Calculated properties

HSE03 run on HfCrAg (No. 129) finished: V/N = 16.8 Å3/atom
r2SCAN meta-GGA run on CsPbO₆I (No. 149), pressure: 10 GPa finished: unit-cell edge length a = 5.379 angstrom, c lattice constant = 5.877 angstrom, density ρ = 6.350 g/cm3, average nearest-neighbor distance = 2.005 angstrom, minimum distance from Cs to its nearest neighbors = 2.767 angstrom, maximum distance from Cs to its first-shell neighbors = 2.767 angstrom
r2SCAN meta-GGA run on Na₂ZnSiTe₄ (No. 82) finished: density ρ = 4.106 g/cm3, average nearest-neighbor distance = 2.691 angstrom, unit-cell edge length a = 7.160 angstrom, c lattice constant = 10.25 angstrom, average Na-site bond length (4 nearest neighbors) = 3.141 angstrom
DFT (PBEsol) run on Ta₃AuZn₂ (No. 123), same cell size and shape as Ta₃CuZn₂ finished: lowest zone-center optical phonon frequency (negative if imaginary) = 81.43 cm^-1
rev-vdW-DF2 run on As₂S₂Te (No. 160) finished: hole conductivity effective mass (directional harmonic mean) = 0.348 m_0
MACE-MPA-0 (machine-learned potential) run on TiNiGa (P-62m), -0.5% biaxial strain in the (10-10) plane finished: V/N = 13.9 Å3/atom [expt.: unstrained TiNiGa (P-62m): volume = 14.08 Å³/atom (diffraction)]
rVV10 run on ordered W₀.₇₅Mo₀.₂₅SeTe (No. 25) (remark: doubtful) finished: CBM effective mass = 0.68 m_0
DFT (PBEsol) run on Sn₂Ge₃Se₆ (No. 5) finished: longitudinal wave velocity of the polycrystalline aggregate = 3.532 km s⁻¹, polycrystalline transverse sound velocity = 1.956 km s⁻¹, elastic Debye temperature θD = 224.9 K